Calculated properties

Formula & Space group & Case & Theory & Remark & Volume [Å³ per atom] & experiment \\
\hline
MgLaZn2In & F222 & - & PET-OMat-S (machine-learned potential) & - & 22.9 & - \\
tetragonal Al₄Ta₂Sc & I4/mmm, #139 & - & r2SCAN+SOC & - & 17.6 & - \\
tetragonal Al₃Co₂Ni & P4/mmm, #123 & - & HSE06 & - & 11.3 & - \\
rhombohedral NbTaCN & R3m, #160 & - & r2SCAN-L & - & 11.1 & - \\
CsRb3Pt2H4 & Amm2 & - & PET-MAD-S 1.6 (machine-learned potential) & - & 23.6 & - \\
trigonal GaB₂P₃ & P3m1, #156 & (0001)-plane biaxial strain: +0.8% & WC & - & 14.5 & - \\
rhombohedral HfY₂MgO₆ & R3̄, #148 & - & LDA & - & 12.0 & - \\
L10 IrTa & - & +1.5% [100] uniaxial strain & LAK & - & 16.4 & unstrained IrTa (Pmma): volume 15.47 Å³/atom (diffraction) \\
cubic BiLi₂Rb & Fm3̄m, #225 & - & HSE06 & - & 26.6 & - \\
rhombohedral Zn₃HgCdS₅ & R3m, #160 & - & PET-OMAD-S (machine-learned potential) & - & 21.4 & - \\
Li2RaGeSe4 & I-42m & +1.6% biaxial strain in the (001) plane & B3PW91 & - & 27.5 & - \\
triclinic AlTlZnSeS₂Te & P1, #1 & - & r2SCAN+rVV10 & - & 25.7 & - \\
Ba2LaRuO6 & P-1 & -0.5% biaxial strain in the (100) plane & r2SCAN+rVV10 & not the ground state & 15.5 & unstrained Ba2LaRuO6 (P-1): volume 15.59 Å³/atom (diffraction) \\
cubic GaCuPdTi & F4̄3m, #216 & - & MACE-MPA-0 (machine-learned potential) & - & 14.6 & - \\
rhombohedral Sn₂AuSb & R3̄m, #166 & - & PBEsol & - & 25.1 & - \\
cubic InHf₃N₄ & Pm3̄m, #221 & - & PBEsol & - & 11.8 & - \\